Computed values

| Compound | Symmetry | System | Functional | Remark | Result | measured |
|---|---|---|---|---|---|---|
| Ti4Zr | #87 | (110) surface plane, 13.9 Å slab | HSEsol | - | density of states within about 0.2 eV of the Fermi level 0.865 states/eV per atom | - |
| PdRb2Se2 | #71 | neutral rubidium-site vacancy, 35-atom cell, μi = μi(pure element) | HSE06 | doubtful: it includes the strain energy of another functional's geometry | defect formation energy 2.77 eV | - |
| copper molybdate-III | - | titanium-for-copper substitution, 1 of 4 replaced | r2SCAN | not the ground state | net spin moment of the cell 1 μB; largest spin moment on one atom 0.342 μB | - |
| HfMoSi | #62 | neutral silicon-site vacancy, 24-atom cell, μi = μi(pure element) | r2SCAN | - | defect formation energy 4.04 eV | - |
| Cd2MgSTe2 | #156 | (11-20) surface plane, 8.8 Å slab | HSE06 | - | electron affinity 3.66 eV | - |
| NbCuSn | Pnma | - | BEEF-vdW | - | calculated band gap 0.00 eV | - |
| Ba2BiCa2SSb | #107 | (100) surface plane, 7.8 Å slab | rev-vdW-DF2 | doubtful: it includes the strain energy of another functional's geometry | surface energy 0.76 J/m² | - |
| GeRhTe3 | - | nanosheet | r2SCAN | - | ionization potential 5.12 eV | - |
| AlAs6Ga6P | #160 | neutral gallium-site vacancy (site 3 of 6), 42-atom cell, μi = μi(pure element) | MACE-MPA-0 (machine-learned potential) | - | defect formation energy 2.71 eV | - |
| AgGa6La | #123 | - | r2SCAN+SOC | - | density of states within about 0.4 eV of the Fermi level 0.251 states/eV per atom | - |
| orthorhombic copper germanate | - | antimony-for-copper substitution, 1 of 8 replaced | r2SCAN+D3(BJ) | not the ground state | lattice constant a 9.387 Å; lattice constant b 2.954 Å; lattice constant c 4.747 Å; mean distance from the doped site to its 4 nearest neighbours 2.094 Å; change in volume per atom 11.14 % | - |
| KErS2 | R-3m | - | PBEsol | - | lattice constant a 3.995 Å; lattice constant c 21.51 Å | a = 3.994, c = 21.866 Å (296 K, diffraction) |
| Co2MnTi8W | #12 | - | mBEEF | doubtful: it includes the strain energy of another functional's geometry | energy of formation -0.13 eV per atom | - |
| TiNi3Si4 | Pmc21 | neutral Ni vacancy (12-fold site), 32-atom cell | vdW-DF-cx | - | density of states within about 0.4 eV of the Fermi level 0.448 states/eV per atom | - |
| SSc4 | #166 | (10-11) surface plane, 11.7 Å slab | r2SCAN+rVV10 | - | surface energy 1.29 J/m² | - |
| CN5Nb2Ti4 | #12 | (100) surface plane, 9.1 Å slab | HSEsol | - | calculated band gap 0.00 eV | - |
| Ta3Nb3W2C4 | P3m1 | neutral C vacancy (next to 6 Ta), 48-atom cell, from the pure elements | PBEsol | - | defect formation energy 3.12 eV | - |
| rutile tin dioxide | #136 | arsenic-for-oxygen substitution, 1 of 16 replaced | HSE06 | - | lattice constant a 4.880 Å; lattice constant c 3.244 Å; mean distance from the doped site to its 3 nearest neighbours 2.437 Å; change in volume per atom 7.084 % | - |
| Ge2Ti2V | #127 | neutral germanium antisite on the vanadium site, simulation box of 30 atoms | MS0 | - | density of states within about 0.4 eV of the Fermi level 0.541 states/eV per atom | - |
| In4N5Sc | #8 | (010) surface plane, 7.0 Å slab | r2SCAN | - | calculated band gap 0.97 eV | - |
| CrPd4 | #87 | (001) surface plane, 3.9 Å slab | r2SCAN | not the ground state | mean distance to the nearest neighbour 2.621 Å; distance between the film's outermost nuclei 1.932 Å; shortest distance between two atoms 2.621 Å | - |
| CrGa6La2 | #225 | (110) surface plane, 12.6 Å slab | PBEsol | not the ground state | net moment 0.32 μB per atom | - |
| Cu5Mg | #216 | neutral copper-site vacancy (6-fold site), 48-atom supercell, Cu-rich conditions | r2SCAN | - | defect formation energy 0.92 eV | - |
| As2InRbZn | #12 | (100) surface plane, 6.7 Å slab | PBEsol | - | electron affinity 3.28 eV | - |
| Ge3Si3Y4 | #8 | - | r2SCAN | - | volume 21.0 Å³ per atom | - |
| CoNi2AgAl4 | P4/mmm | neutral Al-on-Co antisite, 32-atom cell | HSE06 | - | density of states within about 0.4 eV of the Fermi level 0.222 states/eV per atom; spin polarisation near the Fermi level -20.61 %; net spin moment of the cell 4.515 μB; largest spin moment on one atom 1.441 μB | - |
| CuNpOP | #129 | - | PBEsol | - | density of states within about 0.4 eV of the Fermi level 1.267 states/eV per atom; spin polarisation near the Fermi level 93.39 %; largest spin moment on one atom 2.688 μB | - |
| Mn4ZnGaC2 | P-6m2 | - | PBEsol | without LO-TO splitting | top optical phonon 666 cm⁻¹ | - |
| AgAu3LaLi3 | #8 | - | r2SCAN | - | density of states within about 0.4 eV of the Fermi level 0.374 states/eV per atom | - |
| CuAuInAlTe4 | I-4 | - | HLE17 | - | mean electron mass 0.07 electron masses | - |
| Y4AgAl3 | P4/mmm | (110) surface, 5.0 Å film | PBEsol | - | surface energy 1.17 J/m² | - |
| Ag2As2Si | #122 | - | MACE-MPA-0 (machine-learned potential) | - | lowest optical phonon at the zone centre (negative if imaginary) -36.35 cm⁻¹ | - |